InZn₂AgSe₄ (I4̄2m, tetragonal), -4.5% equibiaxial strain in (001), other strain components zero; DFT (r2SCAN); calculated energy band gap 1.13 eV
CdSn₃O₄ (Amm2, orthorhombic), in the unit cell of Sn₃ZnO₄; LAK; calculated energy band gap 0.00 eV
Ga₄In₂PAs₅ (Pmm2, orthorhombic), -2.4% uniaxial strain parallel to [001]; evGW0@PBEsol; calculated energy band gap 0.96 eV
RhRbSe₂ (R3m, rhombohedral); SCAN; calculated energy band gap 1.16 eV
Al₂Ga₃N₂Sb₃ (R3m, rhombohedral); DFT (r2SCAN); calculated energy band gap 0.00 eV
Ti₂ZrB₆ (R3̄m, rhombohedral); DFT-LDA; calculated energy band gap 0.00 eV
SrHg2Sn2 (I4/mmm); DFT (r2SCAN); calculated energy band gap 0.00 eV
ordered Ba₀.₅Ca₀.₅N₂ (C2, monoclinic), -3% equibiaxial strain in (001), other strain components zero; MS-PBEl; calculated energy band gap 0.00 eV
SnZrSe₂Te₂ (C2/m, monoclinic); HSE06+D3(BJ); calculated energy band gap 0.00 eV
PtTiCaSrO₆ (I4̄, tetragonal); r2SCAN0; calculated energy band gap 3.67 eV
γ-TaNO, (001) biaxial strain, ε = -1.6%; DFT (PBEsol); calculated energy band gap 2.22 eV; vs measured: unstrained TaNO (C2/m): optical gap = 2.15 eV (roughly, at an unstated temperature)
B2 MgO; GW (G₀W₀@r2SCAN); calculated energy band gap 4.90 eV; vs measured: MgO (magnesia, Fm-3m): band gap = 7.8 eV
AlNi₂Fe₂ (R3̄m, rhombohedral); HISS; calculated energy band gap 0.00 eV
ordered Ga₀.₈Al₀.₂As₀.₄Sb₀.₆ (Imm2, orthorhombic); GW (G₀W₀@r2SCAN); calculated energy band gap 1.01 eV
RhAsSe (P2₁3, cubic), P = 5 GPa; DD-RSH-CAM; calculated energy band gap 1.46 eV
ordered Sn₀.₅Si₀.₅ (Amm2, orthorhombic); DFT (r2SCAN); calculated energy band gap 0.36 eV
Al₂Ca₂SrAs₄ (C2/m, monoclinic); WC; calculated energy band gap 0.33 eV
AuPdSrSi₂ (I4̄m2, tetragonal); r2SCAN+SOC; calculated energy band gap 0.00 eV
La₄O₄TeS (Cmmm, orthorhombic), +1.6% equibiaxial strain in (100), other strain components zero; DFT (r2SCAN); calculated energy band gap 2.72 eV
orthorhombic ZnSiN₂ (Pna2₁, orthorhombic), +1% equibiaxial strain in (001), other strain components zero; hybrid DFT (HSE06); calculated energy band gap 4.69 eV
Ag₂Pd₅Ni (P2/m, monoclinic); hybrid DFT (HSE06); calculated energy band gap 0.00 eV
Cu₂ZrYGe₂ (P6̄m2, hexagonal); SOGGA11; calculated energy band gap 0.00 eV
AuCuPd₈ (Cmmm, orthorhombic); DFT-LDA; calculated energy band gap 0.00 eV
AgCuCa₁₀ (I4/mmm, tetragonal), +2.4% equibiaxial strain in (110), other strain components zero; HISS; calculated energy band gap 0.00 eV